compound & space group & case & method & electron work function [eV] & experiment \\
\hline
In & Im-3m & (001) surface, 11.2 Å film & DFT (LDA) & 4.06 & In (I4/mmm): work function = 4.12 eV \\
tungsten ditelluride & - & Ta atom occupying a W lattice site in a sheet, 25% Ta-doped & optB86b-vdW & 4.83 & - \\
delta-tungsten mononitride & P$\bar{6}$m2, no. 187 & (11$\bar{2}$0) slab, 5.7 Å thick film & DFT-PBE & 4.47 & WN (phase not stated): work function = 5 eV (capacitor top electrode material) \\
MgCuAs & P4/nmm, no. 129 & (001) slab, 19.0 Å thick film & DFT-PBE & 3.27 & - \\
Nb$_2$As$_3$P & - & slab cut parallel to the (010) plane, ≈8-Å-thick layer with the outermost As substituted by Bi, indices in the ordered crystal's lattice basis & DFT (r2SCAN) & 4.25 & - \\
Mg3Sn & P63/mmc & (0001) surface, 7.7 Å film & DFT (LDA) & 3.77 & - \\
ZrNbZn$_2$ & Amm2, no. 38 & (010) slab, 7.9 Å thick film & optB88-vdW & 3.18 & - \\
NbCoTe$_2$ & - & isolated sheet & DFT-PBE & 3.75 & - \\